DFT-PBE gives FeAuSe₂ (Amm2) a magnetic moment of 0.83 μB/atom.
DFT-PBE predicts that AuSmSi (P4/nmm) has a magnetic moment of 1.93 μB/atom.
BLYP+U predicts that MnO (Pmc2₁) has a magnetic moment of 0.00 μB/atom.
DFT-PBE predicts that BaMnPbBi (Imm2) (+1.2% uniaxial strain along [001]) has a magnetic moment of 0.02 μB/atom.
r²SCAN+rVV10 predicts that Co₃MgO₄ (Pmm2) (at 10 GPa) has a magnetic moment of 1.12 μB/atom.
DFT-PBE predicts that FeRu (Pm-3m) has a magnetic moment of 1.49 μB/atom.
DFT (r2SCAN) predicts that BaScCoF7 (C2/c) has a magnetic moment of 0.30 μB/atom.
Measurements on FePd (alloy, Fm-3m) find a saturation moment per atom of 1.685 μB (magnetic induction). SCAN predicts that FePd (P-6m2) has a magnetic moment of 1.62 μB/atom.
WC predicts that D03 GaFe₃ (Fm-3m) has a magnetic moment of 1.45 μB/atom.
DFT-PBEsol gives Ni₂GdSi₃ (P6/mmm) a magnetic moment of 1.13 μB/atom.
DFT (r2SCAN) predicts that Fe4O3F5 (Cmcm) has a magnetic moment of 0.08 μB/atom.
DFT-PBE predicts that Mn3ZnO4 (R-3m) has a magnetic moment of 1.77 μB/atom.
DFT-PBE gives CoAgK₂F₆ (Fm-3m) ((001) in-plane biaxial strain of -0.5%) (remark: doubtful: the cells may differ in a second way, such as a distortion that only some of them made, so their differences needn't come from the stated change) a magnetic moment of 0.29 μB/atom.
DFT-PBEsol gives IrFe₂OsTa₄ (R-3m) ([0001] axis strained by -3.6%, remaining dimensions unchanged) a magnetic moment of 0.43 μB/atom.
DFT (LDA) gives WReS4 (P-6m2) (at 2 GPa) a magnetic moment of 0.00 μB/atom.
AM05 predicts that cubic MnSrO₃ (remark: not the ground state) has a magnetic moment of 0.60 μB/atom.